Be2Fe10Sc5Y [Imm2] (double counting: fixed, bands: pbesol, kelvin: 600) was studied in PBEsol+DMFT at 600 K with a fixed double counting, where its magnetic-ion contribution to the states at the poorer edge of the DMFT gap (0 if there is no gap or a wide band sets it) equals 0.00 %.
Within r2SCAN+U, VInO3 [P-1] is found to have a calculated Eg of 1.3 eV.
Al2Co3FeMoHf [Pmm2] (double counting: fixed, bands: pbesol, kelvin: 600) was studied in PBEsol+DMFT at 600 K with a fixed double counting, paramagnetic, where its DMFT gap in the paramagnetic phase equals 0.0 eV, its m*/m_band (DMFT) equals 1.88, its DMFT electronic specific heat coefficient per formula unit equals 45.9 mJ/(mol K²), its largest screened local moment along one axis from paramagnetic DMFT equals 0.53 μ_B and its maximum root-mean-square z component of the instantaneous local moment in DMFT equals 1.75 μ_B.
TiGeF6 [R3] was studied in HSE06, where its calculated smallest direct band-gap energy Eg,dir equals 5.08 eV.
Hf2Cu2O5 [Immm] was studied in r2SCAN, where its calculated density equals 8.38 g/cm³, its energy relative to the most stable decomposition products equals 290 meV per atom and its cohesive energy equals 6.27 eV per atom.
Within r2SCAN+U, Mn3LiO4 [Cmmm] is found to have a volume per atom of 10 Å³ per atom.
Within r2SCAN+U, VCuF4 [P2_12_12] is found to have a heat of formation of -2.5 eV per atom.
Within r2SCAN, Sr3O2 [Pmmn] is found to have a volume per atom of 24 Å³ per atom.
CsTe3I [P2_1] was studied in r2SCAN, where its calculated Eg equals 0.8 eV.
Within r2SCAN, Cs4CNI3(11-23) surface [R3m] is found to have a surface energy σ of 0.1 J m⁻².
Within r2SCANh, ordered Mg0.5Zn0.5S [P4_12_12] is found to have a heat of formation of -1.3 eV per atom.
FeNbB2 [Pnma] was studied in PBEsol, where its shear modulus of elasticity equals 189 GPa and its elastic modulus equals 464 GPa.
Within r2SCAN, La3NiAlS7 [P63] is found to have a volume per atom of 23 Å³ per atom.
Ru3As2 [Pm] was studied in r2SCAN+rVV10, where its volume per atom equals 15 Å³ per atom.
Zn5Ti2Si [Pbam] was studied in the learned potential PET-MAD, at its own relaxed structure and not DFT's, where its volume V after geometry optimisation with a machine-learned force field equals 14.63 Å³ per atom, its formation energy from a machine learning potential at its own optimized geometries equals -0.236 eV per atom and its MLIP energy above competing phases (MLIP-relaxed structures) equals 109 meV per atom.
Ga3K3As4 [Pnna] (no spin) was studied in r2SCAN, where its calculated smallest direct band-gap energy Eg,dir equals 1.31 eV.
Ni3CaSe4 [R-3m] was studied in r2SCAN, where its heat of formation equals -0.6 eV per atom.
Within r2SCAN, Al2CoFe [Fm-3m] (no spin) is found to have a volume per atom of 11 Å³ per atom.
MnW4Si2 [Cmmm] was studied in r2SCAN, where its calculated density equals 14.46 g/cm³, its energy relative to the most stable decomposition products equals 102 meV per atom, its cohesive energy equals 6.43 eV per atom and its D(EF) equals 0.55 per eV per atom.
Within r2SCAN, rock-salt silver(I) fluoride [Fm-3m] is found to have a volume per atom of 15 Å³ per atom. When it is measured, the volume is 14.89 Å³/atom (diffraction).
Within r2SCAN, FeAl3C3 [R3m] is found to have a net spin moment of 0.0 μ_B/atom.
Ru2Ge [Pnma] was studied in PBEsol+DMFT at 600 K with a fixed double counting, where its magnetic-ion contribution to the states at the poorer edge of the DMFT gap (0 if there is no gap or a wide band sets it) equals 0.00 %.
HfCdMgLi2O5 [C2] was studied in HSE06, where its calculated Eg equals 4.9 eV.
Within r2SCAN, ZnTaN2 [P3m1] is found to have a calculated density of 10.06 g/cm³, a cohesive energy of 5.39 eV per atom and a D(EF) of 0.381 per eV per atom.